{"formula": "trigonal Ga2SnZn2", "sg": "P-3m1", "xc": "PET-OMat-S (machine-learned potential)", "enthalpy of formation [eV atom⁻¹]": 0.09}
{"formula": "HfZr2C3", "sg": "P3m1", "case": "+1.6% biaxial strain in the (0001) plane", "xc": "DFT-HSE06", "V/N [Å^3/atom]": 16.5}
{"formula": "tetragonal CdCuOS", "sg": "P4/nmm", "case": "+0.75% biaxial strain in the (100) plane", "xc": "DFT-r2SCAN", "frequency of the lowest Γ-point optical mode (negative values denote imaginary frequencies) [cm-1]": 24.40}
{"formula": "trigonal AsBaGa", "sg": "P3m1", "xc": "mTASK", "hole effective mass (harmonic mean over directions) [m0]": 0.335}
{"formula": "tetragonal MnNi5P", "sg": "P4/mmm", "xc": "DFT-r2SCAN", "V/N [Å^3/atom]": 11.4}
{"formula": "orthorhombic GeO8Sn3", "sg": "Pmmm", "case": "on the lattice of HfSn3O8", "xc": "DFT-r2SCAN", "avg. NN distance r_NN [Å]": 2.043, "average of the 6 shortest interatomic distances from the Ge site [Å]": 2.010}
{"formula": "CuInTe2", "sg": "I-42d", "xc": "DFT-HSE06", "calculated E_g (direct) [eV]": 1.030, "measured": "band gap 0.95 eV"}
{"formula": "Ti4MoWC4", "sg": "Pm", "xc": "DFT-r2SCAN", "enthalpy of formation [eV atom⁻¹]": -0.77}
{"formula": "CdGaSbS", "sg": "R3m", "case": "-2.4% biaxial strain in the (11-20) plane", "xc": "DFT-HSE06", "calculated E_g (direct) [eV]": 0.886, "E_strain [meV atom⁻¹]": 12.01, "average in-plane normal stress (+ tensile, − compressive) [GPa]": -2.747}
{"formula": "rhombohedral CuO2Sc", "xc": "DFT-HSE06", "calculated band gap E_g [eV]": 3.78, "measured": "optical gap 3.88 eV (3-layer polytype, powder, UV-vis absorption spectra)"}
{"formula": "orthorhombic BCuSSe", "sg": "I212121", "xc": "DFT-r2SCAN", "hole effective mass (harmonic mean over directions) [m0]": 0.645}
{"formula": "trigonal O6PbRuTe", "sg": "P312", "case": "-2% biaxial strain in the (0001) plane", "xc": "DFT-PBEsol", "remark": "without LO-TO splitting", "highest-frequency Γ mode without LO–TO splitting [cm-1]": 639}
{"formula": "rhombohedral BiLa6O12", "sg": "R-3", "xc": "MACE-MPA-0 (machine-learned potential)", "incompressibility [GPa]": 113}
{"formula": "rhombohedral Br6Ga2Pb", "sg": "R3", "case": "-1.5% biaxial strain in the (0001) plane", "xc": "SevenNet-0+D3(BJ) (machine-learned potential)", "E_strain [meV atom⁻¹]": 1.318, "average in-plane normal stress (+ tensile, − compressive) [GPa]": -0.457}
{"formula": "rhombohedral B2BaO6Sn", "sg": "R-3", "xc": "DFT-PBEsol", "remark": "doubtful", "direction-averaged lattice contribution to the thermal conductivity at 300 K [W m⁻¹ K⁻¹]": 3.631, "in-plane (⊥ c) lattice thermal conductivity at 300 K [W m⁻¹ K⁻¹]": 4.327, "lattice contribution to the c-axis thermal conductivity at 300 K [W m⁻¹ K⁻¹]": 2.239, "average lattice thermal conductivity of the isotopically pure crystal at 300 K [W m⁻¹ K⁻¹]": 3.661, "measured": "thermal conductivity 5.4 W/(m K) (low-temperature cofired ceramic), thermal conductivity 5.4 W/(m K) (commercial low-temperature co-fired ceramic), thermal conductivity 5.3 W/(m K) (dolomite type, ceramic)"}
{"formula": "trigonal SSeTe2Zr2", "sg": "P3m1", "case": "-2% biaxial strain in the (0001) plane", "xc": "r2SCAN+rVV10", "out-of-plane strain normal to (0001) [%]": 1.292}
{"formula": "orthorhombic Au5Ti", "sg": "Cmmm", "xc": "DFT (LDA)", "electronic DOS in a window of about ±0.2 eV centered on the Fermi energy [states/eV per atom]": 0.890, "highest spin moment of any atom [μ_B]": 0.000, "spin polarisation near the Fermi level [%]": 19.23}
{"formula": "CaAl2Te4", "sg": "P4/nbm", "case": "+1% biaxial strain in the (001) plane", "xc": "DFT-PBEsol", "frequency of the lowest Γ-point optical mode (negative values denote imaginary frequencies) [cm-1]": 47.99}
{"formula": "Heusler TiCo2Sn", "sg": "Fm-3m", "xc": "PBEsol+DMFT", "maximum dynamically screened moment of a d shell in the paramagnetic state [μ_B]": 0.564, "instantaneous d-shell moment (maximum over sites) [μ_B]": 1.593, "quasiparticle mass enhancement 1/Z": 2.079}
{"formula": "MgTiIrGa", "sg": "F-43m", "xc": "MACE-MPA-0 (machine-learned potential)", "V/N [Å^3/atom]": 15.1}
{"formula": "monoclinic Hf2In3Mg6Zr", "sg": "C2/m", "case": "at 4 GPa", "xc": "r2SCAN+rVV10", "electronic DOS in a window of about ±0.4 eV centered on the Fermi energy [states/eV per atom]": 0.395}
{"formula": "orthorhombic CNRu2W2", "sg": "Imm2", "xc": "DFT-HSE06", "remark": "doubtful: it includes the strain energy of another functional's geometry", "enthalpy of formation [eV atom⁻¹]": 0.20}
{"formula": "cubic CdLa3O", "sg": "Pm-3m", "xc": "DFT-r2SCAN", "frequency of the lowest Γ-point optical mode (negative values denote imaginary frequencies) [cm-1]": 63.70}
{"formula": "InGa5P5Sb", "sg": "P3m1", "xc": "GFN1-xTB (tight binding)", "remark": "without LO-TO splitting", "highest-frequency Γ mode without LO–TO splitting [cm-1]": 365}
{"formula": "tetragonal Hf2Mo", "sg": "I4/mmm", "case": "on the lattice of Ti2Mo", "xc": "DFT-r2SCAN", "remark": "without LO-TO splitting", "highest-frequency Γ mode without LO–TO splitting [cm-1]": 200}
{"formula": "Cs2KZrOCl5", "sg": "I4mm", "xc": "DFT-HSE06", "frequency of the lowest Γ-point optical mode (negative values denote imaginary frequencies) [cm-1]": -38.18}
{"formula": "Cs2Li2SSe", "sg": "P4mm", "xc": "RS-DDH", "calculated band gap E_g [eV]": 3.94}
{"formula": "rhombohedral Br6In2Pb", "sg": "R3", "xc": "DFT-PBEsol", "enthalpy of formation [eV atom⁻¹]": -0.93}
{"formula": "rhombohedral AlGa3In3Sb7", "sg": "R3m", "xc": "DFT (LDA)", "remark": "doubtful: it includes the strain energy of another functional's geometry", "enthalpy of formation [eV atom⁻¹]": -0.08}
{"formula": "wurtzite CdTe", "sg": "P63mc", "case": "+3% shear strain between [11-20] and [1-100]", "xc": "DFT-HSE06", "calculated E_g (direct) [eV]": 1.478, "E_strain [meV atom⁻¹]": 1.382, "shear stress [GPa]": 0.421, "measured": "CdTe (P63mc): band gap 1.47 eV (film, UV-Vis absorption)"}
{"formula": "rhombohedral As4BGa2In", "sg": "R3m", "case": "-2.4% biaxial strain in the (0001) plane", "xc": "DFT-r2SCAN", "out-of-plane strain normal to (0001) [%]": 1.065}
{"formula": "HfZr2Pt3Zn3", "sg": "Amm2", "xc": "DFT-PBEsol", "V/N [Å^3/atom]": 16.9}